Computed values

tetragonal La2FeAlO6 in P4/mmm, no. 123 by TPSS (remark: doubtful) → highest spin moment of any atom 2.156 Bohr magnetons
alpha-Li2O, +1.6% equibiaxial strain in (111) by MACE-MPA-0+D3(BJ) (machine-learned potential) → strain energy per atom 2.199 meV/atom, mean in-plane stress σ∥ (positive = tensile) 2.704 GPa
orthorhombic ordered Si0.5Ge0.25Sn0.25 in Pmm2, no. 25, sheared by +4.5% between the [100] and [001] axes by r2SCAN meta-GGA → strain energy per atom 9.081 meV/atom, tangential stress 2.681 GPa
monoclinic VSnS4 in P2/m, no. 10, +1.6% uniaxial deformation along [001] by PBE+D3(BJ) → calculated bandgap energy 0.00 eV
cubic ordered Cd0.5Zn0.5Al2O4 in F-43m, no. 216 by MACE-MPA-0 (machine-learned potential) → bulk modulus 175 GPa
rhombohedral RbLuSbI in R3m, no. 160, at 4 gigapascals by revPBE → hole effective mass mh* harmonically averaged over directions 0.635 m₀
trigonal AlBN2 in P3m1, no. 156, at 10 gigapascals by DFT-LDA (remark: doubtful) → me* 0.66 m₀
tetragonal HfSiO4 in P-421m, no. 113, in the unit cell of HfTiO4 by DFT (PBE) (remark: without LO-TO splitting) → highest optical phonon frequency at Γ 718 cm^-1 [measured: unstrained HfSiO4 (I41/amd): highest zone-centre phonon 1022 cm⁻¹ (powder, Raman spectroscopy)]
orthorhombic TiSiO4 in Cmmm, no. 65 by DFT (PBEsol) → polycrystalline shear wave velocity 5.934 km s⁻¹, θD from the mean sound velocity 939.7 K
orthorhombic BN in Fmm2, no. 42, +2% uniaxial deformation along [010] by GW (G0W0@PBE) → calculated Eg (direct) 6.271 eV [measured: BN (hexagonal (h-BN), P63/mmc): smallest direct gap 6.4 eV (film, 300 K, photocurrent spectroscopy)]
Ga3AsSb2 in P3m1, +1.2% uniaxial strain along [1-100] by DFT (PBE) → calculated bandgap energy 0.00 eV
Hg3S2Se in P-3m1 by DFT-LDA → atomic volume 20.6 A^3/atom